Computed values

* Ti<sub>3</sub>Ag (space group No. 223), -3% biaxial strain in the (001) plane: HSE06 calculated band gap E<sub>g</sub> 0.00 eV
* CsScCdI6 (space group P312): GW (G0W0 from r²SCAN) calculated band gap E<sub>g</sub> 4.38 eV
* Ag<sub>6</sub>N<sub>2</sub>O<sub>6</sub>SeS (space group No. 146): MN12-SX calculated band gap E<sub>g</sub> 2.27 eV
* AuPd<sub>2</sub>Sn (space group No. 119), on the lattice of AuAg2Sn: HISS+SOC calculated band gap E<sub>g</sub> 0.00 eV
* Zn<sub>3</sub>MoO<sub>6</sub> (space group No. 146), +2% biaxial strain in the (0001) plane, other dimensions held: RS-DDH calculated band gap E<sub>g</sub> 3.67 eV
* TaMn<sub>4</sub>Rh (space group No. 216): r²SCAN calculated band gap E<sub>g</sub> 0.00 eV
* Ti<sub>2</sub>NbSi<sub>2</sub> (space group No. 127): HSE06 calculated band gap E<sub>g</sub> 0.00 eV
* Mg<sub>2</sub>CoCu<sub>3</sub> (space group No. 166): r²SCAN-L calculated band gap E<sub>g</sub> 0.00 eV
* LaGeAl (space group P-6m2): HSE06 calculated band gap E<sub>g</sub> 0.00 eV [measured: LaGeAl (I41md): band gap = 0 eV (a metal, no gap)]
* stannite-type Cu<sub>2</sub>MgSnSe<sub>4</sub>: HSE06 calculated band gap E<sub>g</sub> 0.96 eV
* Sr<sub>4</sub>Cd (space group No. 221): MS2 calculated band gap E<sub>g</sub> 0.00 eV
* Cr3Co4Ge2 (space group P-3m1): HSE06 (remark: doubtful: the cell isn't fully relaxed) calculated band gap E<sub>g</sub> 0.00 eV
* ZnBr<sub>2</sub> (space group No. 164): rVV10 calculated band gap E<sub>g</sub> 2.68 eV
* La2O2Se (space group I4/mmm), -0.5% biaxial strain in the (001) plane: MS1 calculated band gap E<sub>g</sub> 3.00 eV
* CdWN2 (space group P63/mmc), on the lattice of ZnWN2: r²SCAN calculated band gap E<sub>g</sub> 0.57 eV
* TaZnAl<sub>2</sub> (space group No. 119): HISS calculated band gap E<sub>g</sub> 0.00 eV
* KNa<sub>2</sub>PO<sub>3</sub>S (space group No. 8), -1% biaxial strain in the (001) plane: DD-RSH-CAM calculated band gap E<sub>g</sub> 7.53 eV
* KRbGa<sub>2</sub>F<sub>6</sub> (space group No. 1): HSE06 calculated band gap E<sub>g</sub> 6.23 eV
* Lu<sub>3</sub>AlC (space group No. 221), on the lattice of Sc3AlC: HISS calculated band gap E<sub>g</sub> 0.00 eV
* InScGe<sub>2</sub>O<sub>7</sub> (space group No. 5): r²SCANh calculated band gap E<sub>g</sub> 4.54 eV
* Mo<sub>2</sub>Ru<sub>2</sub>CN (space group No. 6): HSE06 calculated band gap E<sub>g</sub> 0.00 eV
* monoclinic SiAs, at 1.5 GPa: HSE06+D3(BJ) calculated band gap E<sub>g</sub> 0.94 eV [measured: SiAs (C2/m) at ambient pressure: band gap = 1.45 eV (powder, diffuse reflectance)]
* HfZr<sub>3</sub>Se<sub>6</sub>Te<sub>2</sub> (space group No. 156), +1.5% biaxial strain in the (0001) plane: rVV10 calculated band gap E<sub>g</sub> 0.00 eV
* Cd<sub>2</sub>AgInS<sub>4</sub> (space group No. 8), on the lattice of Mg2AgInS4: PBEsol calculated band gap E<sub>g</sub> 0.24 eV
* Mg3Cu3Ge (space group R-3m): mBEEF calculated band gap E<sub>g</sub> 0.00 eV
* chalcopyrite CuGaS<sub>2</sub> (space group No. 122), -1% uniaxial strain along [110]: HSE06 calculated band gap E<sub>g</sub> 2.17 eV [measured: unstrained CuGaS2 (chalcopyrite, I-42d): band gap = 2.4 eV]
* Ti<sub>4</sub>NiAg (space group No. 123): HSE06 calculated band gap E<sub>g</sub> 0.00 eV
* Cd<sub>3</sub>Hg<sub>2</sub>Se<sub>5</sub> (space group No. 119): PBEsol0+SOC calculated band gap E<sub>g</sub> 1.12 eV
* MgCdSi<sub>2</sub>Sb<sub>4</sub> (space group No. 82): HSE06 calculated band gap E<sub>g</sub> 1.28 eV
* KNaZn2P2 (space group P4mm): HSE06 calculated band gap E<sub>g</sub> 1.50 eV
* Nb<sub>3</sub>C<sub>2</sub> (space group No. 167), on the lattice of Zr3C2: PBEsol+DMFT calculated band gap E<sub>g</sub> 0.00 eV
* Au2HgGeS2Se2 (space group C2): r²SCAN0 calculated band gap E<sub>g</sub> 3.31 eV